HSE06@PBE predicts that Rb<sub>2</sub>AgAsO<sub>4</sub> [P2<sub>1</sub>/m] has a calculated smallest valence-to-conduction band gap at the same k-point of 3.211 eV.
DFT (r2SCAN) predicts that NaNbO<sub>3</sub> [R3m] (+1.6% uniaxial strain along [0001]) has a calculated smallest valence-to-conduction band gap at the same k-point of 3.981 eV. When unstrained NaNbO3 (Pbcm) is measured, the smallest direct gap is 4.45 eV (295 K, spectroscopic ellipsometry).
rev-vdW-DF2 predicts that ScBN<sub>2</sub> [P-62m] (on the lattice of AlBN2) (remark: doubtful: the gap is so narrow that the bands may be crossed or inverted) has a calculated smallest valence-to-conduction band gap at the same k-point of 0.581 eV.
HSE06@PBE predicts that NaInI<sub>2</sub>O<sub>6</sub> [Pc] (-0.75% biaxial strain in the (001) plane) has a calculated smallest valence-to-conduction band gap at the same k-point of 1.897 eV.
r2SCANh predicts that MgHg3Se4 [Pm] (on the lattice of MgHg3S4) has a calculated smallest valence-to-conduction band gap at the same k-point of 1.035 eV.
DFT (PBEsol) gives K<sub>3</sub>Ta<sub>2</sub>NbO<sub>9</sub> [P4/mmm] a calculated smallest valence-to-conduction band gap at the same k-point of 2.220 eV.
DFT (r2SCAN) gives Ruddlesden-Popper Sr<sub>2</sub>TiO<sub>4</sub> a calculated smallest valence-to-conduction band gap at the same k-point of 2.584 eV.
HSE06@PBE gives Rb<sub>2</sub>LiRhBr<sub>6</sub> [P-3m1] (on the lattice of Rb2LiRhCl6) a calculated smallest valence-to-conduction band gap at the same k-point of 2.704 eV.
hybrid DFT (HSE06) predicts that cubic InN (at 4.5 GPa) has a calculated smallest valence-to-conduction band gap at the same k-point of 0.530 eV. Experimentally, InN (zincblende, F-43m) at ambient pressure has a band gap of 0.61 eV (direct).
AM05 gives Rb2KAsF6 [Fm-3m] a calculated smallest valence-to-conduction band gap at the same k-point of 4.575 eV.
DFT-LDA gives Ba<sub>3</sub>HfSn<sub>2</sub>O<sub>9</sub> [P4/mmm] a calculated smallest valence-to-conduction band gap at the same k-point of 1.536 eV.
mBJ gives MgCdZnO<sub>3</sub> [P2<sub>1</sub>] (+1.5% biaxial strain in the (001) plane) a calculated smallest valence-to-conduction band gap at the same k-point of 2.750 eV.
rev-vdW-DF2 predicts that SnGe<sub>4</sub>STe<sub>4</sub> [R3m] (+0.8% biaxial strain in the (0001) plane) has a calculated smallest valence-to-conduction band gap at the same k-point of 0.599 eV.
HSE06@PBE predicts that a sheet of Ga<sub>4</sub>SSe<sub>2</sub>Te<sub>3</sub> has a calculated smallest valence-to-conduction band gap at the same k-point of 0.771 eV.
PBE0@PBE gives NaLiS2 [P63/mmc] (+0.8% uniaxial strain along [1-100]) a calculated smallest valence-to-conduction band gap at the same k-point of 2.707 eV.
HSE06@PBE predicts that CdZnGa4O8 [C2/m] (+1% biaxial strain in the (001) plane) has a calculated smallest valence-to-conduction band gap at the same k-point of 2.266 eV.
DFT (PBEsol) gives Li<sub>8</sub>HfO<sub>6</sub> [R-3] (+1% biaxial strain in the (0001) plane) a calculated smallest valence-to-conduction band gap at the same k-point of 5.292 eV.
DFT (PBEsol) gives B1 AlN a calculated smallest valence-to-conduction band gap at the same k-point of 5.772 eV. In the lab, AlN (F-43m) shows a smallest direct gap of 5.93 eV (film, spectroscopic ellipsometry).
DFT (PBEsol) gives a sheet of Sn<sub>6</sub>MgZnO<sub>8</sub> (+2% biaxial strain in its plane) a calculated smallest valence-to-conduction band gap at the same k-point of 2.623 eV.
DFT (r2SCAN) gives Ag<sub>5</sub>PS<sub>4</sub>Cl<sub>2</sub> [Amm2] (+3% uniaxial strain along [001], other dimensions held) a calculated smallest valence-to-conduction band gap at the same k-point of 2.105 eV.
PBE0 predicts that 1T-SnSe<sub>2</sub> (+1.2% biaxial strain in the (0001) plane) has a calculated smallest valence-to-conduction band gap at the same k-point of 1.779 eV. Measurements on unstrained SnSe2 (CdI2 type, P-3m1) find a smallest direct gap of 1.97 eV (single crystal, 77 K, allowed direct transitions, optical absorption edge).
DFT (r2SCAN) gives CaI<sub>2</sub> [Pnnm] a calculated smallest valence-to-conduction band gap at the same k-point of 3.897 eV.
DFT (PBEsol) predicts that YSc2Ga2N5 [R3m] (on the lattice of YSc2In2N5) has a calculated smallest valence-to-conduction band gap at the same k-point of 1.523 eV.
GW (G0W0 from PBE) predicts that Cu<sub>2</sub>InGaO<sub>4</sub> [P-3m1] has a calculated smallest valence-to-conduction band gap at the same k-point of 2.019 eV.
PBE0@PBE gives WMo<sub>2</sub>S<sub>4</sub>Se<sub>2</sub> [P3m1] (+2.25% uniaxial strain along [1-100], other dimensions held) a calculated smallest valence-to-conduction band gap at the same k-point of 2.153 eV.
DFT (PBE) predicts that MgZnTe<sub>2</sub> [P3m1] has a calculated smallest valence-to-conduction band gap at the same k-point of 1.379 eV.
PBE0@PBE predicts that CsLuF4 [R-3m] (on the lattice of RbLuF4) has a calculated smallest valence-to-conduction band gap at the same k-point of 10.76 eV.
B3PW91 gives SnPbSSe [R3m] (remark: doubtful: the step to a band edge, which was taken from another method's bands, may not hold here) a calculated smallest valence-to-conduction band gap at the same k-point of 0.190 eV.
PBE0@PBE gives Al3SbAs2O12 [C2] (on the lattice of Al3As2PO12) a calculated smallest valence-to-conduction band gap at the same k-point of 5.882 eV.
vdW-DF gives PbF<sub>2</sub> [Fm-3m] (+1.2% biaxial strain in the (001) plane) a calculated smallest valence-to-conduction band gap at the same k-point of 4.580 eV. As measured, unstrained PbF2 (cubic, Fm-3m) has a band gap of 5.0 eV.
DFT (PBEsol) gives InAlPAs [R3m] a calculated smallest valence-to-conduction band gap at the same k-point of 0.887 eV.
DFT (PBEsol) predicts that 2H-AlCuO2 [P63/mmc] (at 3 GPa) has a calculated smallest valence-to-conduction band gap at the same k-point of 2.576 eV.